DFT results

The (151) surface of Ni4Si (Cmmm) was studied in r²SCAN, where its surface energy equals 2.04 J/m^2.

Within r²SCAN, the Zn2Si2Sb3P(210) surface (C2, no. 5) (remark: may be polar) is found to have a surface energy of 0.69 J/m^2.

Within r²SCAN+U, CaV3O8 (P21/m) is found to have a bulk modulus K of 82 GPa.

Within r²SCANh, Be7Cd8HgO16 (I-4, no. 82) is found to have a net magnetic moment μ of 0.00 μB/atom.

Within r²SCAN (on a learned potential's structures, which DFT didn't relax again where its forces were small, with any size correction from that potential's own relaxations), thortveitite-type In2Si2O7 is found to have a lowest energy barrier for long-range migration of interstitial Cu of 0.628 eV.

Within r²SCAN, the (112) surface of NaCu7In8Te16 (I-4) is found to have a surface energy of 0.36 J/m^2.

In the lab, InPO4 (Cmcm) shows a volume of 11.75 Å³/atom (diffraction). Within HSE, CrVO4-type InPO4 (Cmcm) (no spin) is found to have a V/N of 12.3 Å^3/atom.

Within r²SCAN, InLa2Te (Cmcm, no. 63) is found to have a shear modulus of 28 GPa and an elastic modulus of 70 GPa.